Computed values

With GW (G₀W₀@PBEsol), we obtain for SrTiO3 [Amm2] (+2% biaxial strain in the (010) plane) a calculated lowest direct band-gap energy E_dir of 4.260 eV. When unstrained SrTiO3 (cubic perovskite) is measured, the smallest direct gap is 3.75 eV (298 K, Gamma-Gamma).

With GGA-PBE, we obtain for C2 Ge2 Si3 Zr1 [P3m1] (at 15 GPa) a near-Fermi-level density of states (DOS, window half-width ≈ 0.2 eV) of 0.306 states/eV per atom.

With PBE+D3(BJ), we obtain for CaCl2 (calcium chloride) [R-3m] a mass density of 2.253 g/cc, a nearest-neighbor distance averaged over all atoms of 2.745 angstrom, an a of 4.111 angstrom, a c-axis lattice parameter of 16.76 angstrom and a mean distance between the calcium site and the 6 closest atoms of 2.745 angstrom. In the lab, CaCl2 (Pnnm) shows a density of 2.16 g/cm³ (298 K).

With SevenNet-l3i5 (machine-learned potential), we obtain for Ge7Si3 [R3m] (+1% biaxial strain in the (11-20) plane) a mean atomic volume of 23 Å³/atom.

With GGA-PBE, we obtain for Ta3AlC2 [P63/mmc] (-1% uniaxial strain along [0001]) a near-Fermi-level density of states (DOS, window half-width ≈ 0.4 eV) of 0.199 states/eV per atom.

With HSE06 hybrid DFT, we obtain for Al3 B5 Sb8 [Pm] a calculated Eg of 0.0 eV.

Calculations on Mo1 O6 W1 [Cmm2] (+3% uniaxial strain along [001], other dimensions held) with r2SCAN meta-GGA (remark: doubtful) yield an electron band mass of 0.41 m_e.

With GGA-PBE, we obtain for Ge1 Pd4 Si1 [P-6m2] an E_form of -0.4 eV atom⁻¹.

With PBE+U, we obtain for Mn1 O6 Sr2 Ti1 [P4/mmm] (at 8 GPa) (remark: not the ground state) a maximum local spin moment of 2.904 μB.

Calculations on NaLiIr2O4 [P2/m] with GGA-PBE (remark: doubtful) yield a hole effective mass (harmonic mean over directions) of 2.117 m_e.

With vdW-DF-cx, we obtain for AlPNAs [P-6m2] a near-Fermi-level density of states (DOS, window half-width ≈ 0.2 eV) of 0.700 states/eV per atom and an average electron speed at the Fermi level of 3.092 10⁵ m/s.

Calculations on Co5 Mn1 Ni4 [P3m1] (+3% uniaxial strain along [1-100], other dimensions held) with GGA-PBEsol yield a near-Fermi-level density of states (DOS, window half-width ≈ 0.2 eV) of 1.269 states/eV per atom, a spin polarization ratio near the Fermi energy of -47.27 %, a maximum local spin moment of 1.751 μB, a strain energy of 10.82 meV atom⁻¹ and a uniaxial stress (tension positive) of 10.55 GPa.

Calculations on Ba1 Cl1 F1 [P4/nmm] with r2SCAN meta-GGA yield an electron band mass of 0.55 m_e.

Calculations on F6 Mn1 Na1 V1 [P42nm] (-0.5% biaxial strain in the (001) plane) with GGA-PBEsol yield a mean atomic volume of 13 Å³/atom.

Calculations on Co3C [Pnma] with GGA-PBEsol yield a longest C bond length in the first coordination shell of 1.955 angstrom.

Calculations on Al2SbAs [P-4m2] with DFT-LDA yield a B0 of 65 GPa.

Calculations on CuWO4 (copper tungstate) [P-1] with CHGNet 0.3.0+D3(BJ) (machine-learned potential) yield a mean atomic volume of 11 Å³/atom. In experiments on it, the volume is 11.02 Å³/atom (diffraction).

Calculations on Co1 Cu1 Nb1 [Imma] (+0.8% biaxial strain in the (001) plane) with PET-OMat-S (machine-learned potential) yield a strain energy of 1.384 meV atom⁻¹ and an avg. in-plane stress (+ = tension) of 2.056 GPa.

With r2SCAN+D4, we obtain for Al4 S2 Se1 Te1 [P3m1] a hole effective mass (harmonic mean over directions) of 0.309 m_e.

Calculations on a two-dimensional crystal of HfO2 (hafnium oxide) with optB88-vdW yield an ionization potential of 8.3 eV.

Calculations on Ge4 S1 Se2 Te1 [Pm] (+2.25% biaxial strain in the (001) plane) with rVV10 yield a lowest optical phonon frequency at Γ (imaginary shown as negative) of 23.77 cm^-1.

Calculations on a sheet of HfS2 with GGA-PBEsol yield an electron affinity of 5.2 eV.

Calculations on Ba1 La3 P3 S1 [P-6m2] with PET-OMat-S (machine-learned potential) yield an E_form of -1.4 eV atom⁻¹.

Calculations on CdSiO3 (cadmium metasilicate) [R-3c] with GGA-PBEsol yield an E_form of -2.0 eV atom⁻¹. As measured, CdSiO3 (monoclinic, P21/c) has a formation enthalpy of -1189 kJ/mol (298 K).